DFT results

Calculations on Sr2Y2CP2 (I4/mmm, No. 139) with DFT (r2SCAN) yield a density of 4.06 g/cm3, an E_compound − E_competing phases of 53 meV atom⁻¹, a cohesive energy (E_coh) of 4.82 eV/atom and a total DOS at the Fermi energy of 0.04 per eV per atom.
Calculations on VTe4 (P4/mcc, No. 124) with r2SCAN+rVV10 yield a net spin moment of 0.0 μB per atom.
Calculations on Sc2S3 (Fddd, No. 70) with DFT (r2SCAN) yield a volume per atom of 21 A^3/atom.
With r2SCAN+U, we obtain for cobalt ludwigite (Co3O2(BO3)) a highest magnetic moment on any atom of 2.57 μ_B, a saturation magnetisation μ_0M_s of 0.42 T and an energy of the lowest non-ferromagnetic order relative to the ferromagnetic state of -18 meV per magnetic atom. In the lab, it shows an ordered moment of 3.8 μB (for Co, the largest of four cobalt sites, at a low temperature, by neutron diffraction).
With DFT (r2SCAN), we obtain for HfZn2 (P6/mmm) a net spin moment of 0.0 μB per atom.
Calculations on Fe5AlMo2O12 (R3, No. 146) with r2SCAN+U yield a density of 5.50 g/cm3.
With DFT (r2SCAN), we obtain for a (010) slab of P3N5 (Pna21, No. 33) an IP of 7.1 eV.
Calculations on FeGa2Sn (P-421m, No. 113) with DFT (r2SCAN) (remark: the magnetic order is undecided) yield a highest magnetic moment on any atom of 2.41 μ_B, a saturation magnetisation μ_0M_s of 0.19 T and a magnitude of the spin polarization at the Fermi level of 13 %.
Calculations on VGe (Pm-3m) (no spin) with DFT (r2SCAN) yield a density of 7.30 g/cm3, a cohesive energy (E_coh) of 4.20 eV/atom and a total DOS at the Fermi energy of 1.061 per eV per atom.
Calculations on NiTi2V2N3 (P63/mmc, No. 194) with DFT (r2SCAN) yield a volume per atom of 10 A^3/atom.
Calculations on a (111) slab of elpasolite Cs2KEuF6 with r2SCAN+rVV10 yield a surface formation energy of 0.4 J m-2.
Calculations on Mg6Ni3Fe2O12 (C2, No. 5) with r2SCAN+U yield a volume per atom of 10 A^3/atom.
With hybrid DFT (HSE06), we obtain for SrAl12O19 (P63/mmc, No. 194) a calculated minimum direct energy gap of 6.55 eV. As measured, it has a band gap of 7.6 eV (magnetoplumbite, approximate).
With DFT (r2SCAN), we obtain for Sr2FeCo3Si4 (Cm, No. 8) a highest magnetic moment on any atom of 1.31 μ_B, a saturation magnetisation μ_0M_s of 0.00 T, a magnitude of the spin polarization at the Fermi level of 0.00 % and an energy of the lowest non-ferromagnetic order relative to the ferromagnetic state of -10.7 meV per magnetic atom.
With r2SCAN+rVV10, we obtain for AlCrO4F (C2/m) an enthalpy of formation of -2.5 eV/atom.
Calculations on ZnSiO3 (P63/mmc, No. 194) with DFT (r2SCAN) yield a density of 5.01 g/cm3, an E_compound − E_competing phases of 345 meV atom⁻¹ and a cohesive energy (E_coh) of 5.08 eV/atom. When ZnSiO3 (ilmenite, R-3) is measured, the density is 5.253 g/cm³ (X-ray density, powder X-ray diffraction).